According to HSEsol, cubic Ag2O (Pn-3m) has a theoretical E_g of 1.19 eV. Experiment gives it a band gap of 1.34 eV (powder, UV-Vis diffuse reflectance).
According to GW (G0W0@PBE), ordered Na₀.₂₅Li₀.₇₅Cl (#221) has a theoretical E_g of 8.57 eV.
At the DFT (PBEsol) level, a film with its surfaces parallel to the (100) planes of Zn₂MgTe₃ (~11 Å thick ({110} of the parent cubic lattice)) shows a theoretical E_g of 1.93 eV.
According to HSE06@PBE, Al₃NAs₂ (#119) has a theoretical E_g of 0.90 eV.
According to DFT (PBE), the (1 0 0) facet of α-cristobalite SiO₂ (7.4 Å slab) has a theoretical E_g of 5.50 eV. In the lab, bulk SiO2 (amorphous, fused silica) shows a band gap of 9.0 eV (298 K).
At the r2SCAN meta-GGA level, the (10-10) facet of hexagonal Laves phase Mg₂Ca (16.2 Å slab) shows a theoretical E_g of 0.00 eV.
At the HSE06 hybrid DFT level, pyrite-type ZnSe2 (Pa-3) shows a theoretical E_g of 1.65 eV.
According to DFT (PBEsol), the (1 1 0) facet of cubic SnMg₂ (9.5 Å slab) has a theoretical E_g of 0.28 eV. As measured, bulk SnMg2 (antifluorite, Fm-3m) has a band gap of 0.21 eV (298 K).